Computed values

formula; symmetry; case; functional; remark; highest zone-center phonon [cm-1]; experiment
rhombohedral CuGeAsTe; R3m; -; DFT-HSE06; without LO-TO splitting; 253; -
trigonal ordered WSe₁.₂₅Te₀.₇₅; P3m1; +2% uniaxial strain along [1-100]; r2SCAN+rVV10; without LO-TO splitting; 297; -
CdZn6S7; R3m; +3.6% shear strain between [11-20] and [0001]; DFT-HSE06; without LO-TO splitting; 345; -
TiGeO4; I-4m2; -; DFT-r2SCAN; without LO-TO splitting; 762; -
BaGa2Te4; P4/nbm; -; PET-OMAD-S (machine-learned potential); without LO-TO splitting; 223; -
CaLi; Pm-3m; -; DFT-r2SCAN; without LO-TO splitting; 264; -
rhombohedral YHfN₂; R-3m; -; DFT-r2SCAN; without LO-TO splitting; 561; -
Hf2RuPd; Fm-3m; -; DFT-HSE06; without LO-TO splitting; 153; -
3R-tungsten(IV) sulfide; -; -2.4% uniaxial strain along [1-100], other dimensions held; HSE06+D3; without LO-TO splitting; 463; WS2 (P63/mmc): highest zone-centre phonon = 438 cm⁻¹ (at 300 K, by infrared reflectance, on a pressed pellet)
Au3AsTe4; I-42m; +1.5% biaxial strain in the (001) plane; PET-OMAD-S (machine-learned potential); without LO-TO splitting; 177; -
A15 V3Ir; Pm-3n; +1.5% uniaxial strain along [001]; DFT-PBEsol; without LO-TO splitting; 334; -
tetragonal YRhSi; P4/nmm; -; SevenNet-0 (machine-learned potential); without LO-TO splitting; 305; -
monoclinic HgPbZn₃S₃Te₂; Cm; on the lattice of CdHgZn3S3Te2; DFT-r2SCAN; without LO-TO splitting; 341; -
tetragonal Cd₉Li; P4/mmm; on the lattice of Ag9Li; DFT-PBEsol; without LO-TO splitting; 472; -
HfS2; Pnma; -; DFT-PBEsol; without LO-TO splitting; 370; HfS2 (P-3m1): highest zone-centre phonon = 338 cm⁻¹ (Raman at room temperature)
TaHfWMo; F-43m; -; DFT-r2SCAN; without LO-TO splitting; 195; -
YIr2Al3; P6/mmm; -; DFT-PBEsol; without LO-TO splitting; 492; -
hexagonal Na₂AgInSe₂; P-6m2; -; DFT-r2SCAN; without LO-TO splitting; 179; -
Zn5S2SeTe2; R3m; -; Stillinger-Weber (force field); without LO-TO splitting; 440; -
tetragonal Sc₃CoAu₂; P4/mmm; -; DFT-HSE06; without LO-TO splitting; 244; -
tetragonal ordered AgBr₀.₂I₀.₈; I4/mmm; -2% biaxial strain in the (110) plane; DFT-PBEsol; without LO-TO splitting; 141; -
monoclinic Cs₂KCo₃Se₆; C2/m; +2.4% biaxial strain in the (100) plane, other dimensions held; DFT-r2SCAN; without LO-TO splitting; 260; -
rhombohedral SrB₂PtO₆; R-3; +2% biaxial strain in the (11-20) plane; DFT-PBEsol; without LO-TO splitting; 1257; -
Pb4ZnCuO6; C2/m; -; DFT-r2SCAN; without LO-TO splitting; 590; -